Simulation summary

K3BO3 in P63/m, #176 by PBE → formation enthalpy -1.91 eV per atom
manganese oxyhydroxide (MnO(OH)) in C2/c, #15 by r2SCAN+U → atomic volume 9.9 Å³ per atom; vs experiment: MnO(OH) (Pnma): volume = 8.72 Å³/atom (diffraction)
ZnIr2Se4 in Fd-3m, #227 by r2SCAN → bulk modulus 101 GPa
Mn2ScWO6 in P1, #1 by r2SCAN+U → formation enthalpy -2.54 eV per atom
LiRh2OsO6 in Pmn21 by a test of r2SCAN's magnetic order (no splitting calculated) → HSE06 mean altermagnetic band splitting 0.000 eV
RbAlSe2 in I-42d, #122 by DD-r2SCANH with spin-orbit coupling → offset of the lowest direct gap above the band gap computed with DD-r²SCANH 0.00 eV
KU2O6 in P212121, #19 by r2SCAN+U → density 6.66 g/cc, energy above the lowest-energy combination of other phases 37 meV atom⁻¹
ZrNi12B6 in R-3m, #166 by PBE → formation enthalpy -0.33 eV per atom
Cs2IrO3 in Immm, #71 by r2SCAN (remark: the magnetic order is undecided) → magnetic moment 0.28 μB/atom
AlCmO3 in R-3c, #167 by r2SCAN → formation enthalpy -3.47 eV per atom
trifluorosilane (SiHF3) in Pnma, #62 by r2SCAN+D4 → density 1.94 g/cc, energy above the lowest-energy combination of other phases -1 meV atom⁻¹
MnCrSbO6 in P42nm, #102 by r2SCAN+U → atomic volume 10.3 Å³ per atom